DFT-PBEsol gives B3 ZnO (uniaxial [111] strain of +1.5%) a cell volume per atom of 11.9 Å³/atom. As measured, unstrained ZnO (P63mc) has a volume of 11.90 Å³/atom (298 K, diffraction).

PET-OMat-S (machine-learned potential) gives SrZrNi$_{4}$P$_{4}$ (C2/m) (biaxial ε$_{∥}$ = -1.5%, (100) plane) a strain energy per atom of 4.402 meV atom⁻¹ and a mean biaxial stress (tension positive) of -3.412 GPa.

DFT (LDA) predicts that fcc Ni has a net magnetic moment μ of 0.61 μB per atom. In the lab, it shows a saturation moment per atom of 0.61 μB (fcc, 298 K).

DFT (LDA) predicts that Hg$_{3}$Bi (Fm$\bar{3}$m) (remark: doubtful) has a density of states N(E) averaged over approximately E$_{F}$ ± 0.2 eV of 0.450 states/eV per atom.

DFT (LDA) predicts that a sheet of WVTe$_{4}$ (keeping the WMoTe$_{4}$ lattice) has a calculated electronic band gap of 0.00 eV.

HSE06@PBE gives KSnAs (P6$_{3}$mc) a calculated smallest direct gap of 0.683 eV.

SevenNet-0 (machine-learned potential) gives LiTaO$_{3}$ (Cmcm) a heat of formation of -2.60 eV atom⁻¹. As measured, LiTaO3 (rhombohedral, R3c) has a formation enthalpy of -1416 kJ/mol, or -2.935 eV/atom (powder, 298 K, oxide melt solution calorimetry with thermochemical cycle).

DFT (LDA) predicts that FePtNi$_{6}$ (P4/mmm) has a density of states N(E) averaged over approximately E$_{F}$ ± 0.2 eV of 1.324 states/eV per atom, a spin polarisation of the electronic states near the Fermi level of -54.24 % and a maximum spin magnetic moment on a single atom of 2.717 μ_B.

DFT-PBEsol predicts that MnCo8Ni (P3m1) (remark: doubtful) has a density of states N(E) averaged over approximately E$_{F}$ ± 0.2 eV of 1.114 states/eV per atom, a spin polarisation of the electronic states near the Fermi level of -28.50 % and a maximum spin magnetic moment on a single atom of 1.596 μ_B.

DFT-PBE predicts that Al2GaNP2 (P3m1) (at 3 GPa) (remark: without LO-TO splitting) has an ω$_{max}$(Γ) of 685 cm^-1.

DFT-PBE predicts that NiPtAl$_{3}$ (P3m1) (keeping the NiCuAl$_{3}$ lattice) has a calculated electronic band gap of 0.00 eV.

GFN1-xTB (tight binding) gives C$_{5}$Si$_{11}$ (Pm) a cell volume per atom of 15.4 Å³/atom.